Calculated properties

MgZr4Co5 (P4/mmm)
functional: SevenNet-0 (machine-learned potential)
compression modulus: 133 GPa

cadmium(II) telluride (CdTe) (R-3m)
functional: PET-OMAD-S+D3(BJ) (machine-learned potential)
volume per atom: 29.0 A^3/atom
observed: CdTe (F-43m): volume 34.01 Å³/atom (diffraction)

CoPd7Pt (Imm2), spins alternating (110) planes
functional: r²SCAN
magnetization M: 0.00 μB per atom

intermetallic HfIr6Sn (Cmmm), Cmmm order
functional: r²SCAN
volume per atom: 15.4 A^3/atom

Pt5Sn2 (P4/mmm), -1% uniaxial strain along [110]
functional: r²SCAN
volume per atom: 17.5 A^3/atom

Al3Se3S (R-3m)
functional: GGA-PBEsol
volume per atom: 20.4 A^3/atom

fcc argon (Fm-3m), at 1.5 GPa
functional: rVV10
electron band mass: 0.49 m_e
observed: Ar (solid, Fm-3m) at ambient pressure: electron mass 0.5 m_e (from Wannier series of Xe impurity, impurity exciton spectra)

MnP-type zirconium monotelluride
functional: MS-PBEl
density of states within about 0.2 eV of the Fermi energy: 0.401 states/eV per atom

intermetallic TaW2 (Fd-3m)
functional: WC
density of states within about 0.2 eV of the Fermi energy: 0.936 states/eV per atom

intermetallic Ti8Fe6IrPt (I4/mmm), -1% biaxial strain in the (110) plane
functional: GGA-PBEsol
theoretical band gap: 0.00 eV

Sr2TeSeV4O16 (C2/m), +1.5% uniaxial strain along [100]
functional: MACE-MPA-0+D3(BJ) (machine-learned potential)
strain energy Es: 0.525 meV per atom
uniaxial stress σ (positive in tension): 0.744 GPa

ZnRhTe (F-43m)
functional: SevenNet-l3i5 (machine-learned potential)
volume per atom: 19.4 A^3/atom

Co8Li3ZnGe4 (I4/mmm)
functional: GGA-PBEsol
ΔHf: -0.09 eV per atom

ScAgMo2O8 (P-3m1)
functional: HSE
remark: doubtful
electron band mass: 1.32 m_e

Co3Al2 (P4/mmm), +1.5% biaxial strain in the (001) plane, other dimensions held
functional: DFT-LDA
density of states within about 0.2 eV of the Fermi energy: 0.769 states/eV per atom
near-EF spin polarization: -35.70 %
largest atomic spin magnetic moment: 1.760 μB

cesium iridium fluoride CsIrF6 (R-3m), +0.75% uniaxial strain along [0001]
functional: PBEsol+SOC
magnetization M: 0.14 μB per atom